[SOGGA11] Ru₂GeSb in Pmc2₁, No. 26: theoretical E_gap = 0.00 eV
[GGA-PBEsol] Mo₃WNb in Cmcm, No. 63 (remark: doubtful: it relaxed to a cell whose proportions differ from the given one's by over 8%): theoretical E_gap = 0.00 eV
[HISS] Hg₃Cd₃S₂Se₄ in P3m1, No. 156: theoretical E_gap = 0.80 eV
[HSE] AgScTe₂ in P4̄2₁m, No. 113: theoretical E_gap = 1.05 eV
[r²SCAN] orthorhombic MgSiN2 in Pna21, +1.2% uniaxial strain along [100]: theoretical E_gap = 4.69 eV [experiment: unstrained MgSiN2 (wurtzite-type superstructure, orthorhombic, Pna21): band gap = 5.6 eV (powder, X-ray absorption and emission spectroscopy)]
[HSE] Ga₂AlPdSr₂ in P6̄m2, No. 187: theoretical E_gap = 0.00 eV
[evGW@r2SCAN] alpha-CaF₂: theoretical E_gap = 12.06 eV [experiment: band gap = 12.5 eV]
[HSE] Hf2BTe in R-3m: theoretical E_gap = 0.00 eV
[HSE] ScZn2SbO6 in R3, +3.6% uniaxial strain along [0001], other dimensions held: theoretical E_gap = 4.24 eV
[HISS] eta-AuSn4 in Ccce: theoretical E_gap = 0.00 eV
[HSE] Sc₂PS in C2/m, No. 12: theoretical E_gap = 0.00 eV
[evGW@r2SCAN] Ca₄AsSbO in I4mm, No. 107, biaxial ε∥ = +1.6%, (100) plane (remark: doubtful: differences from other cells or methods may come from unequal k-meshes, smearings or other settings): theoretical E_gap = 2.62 eV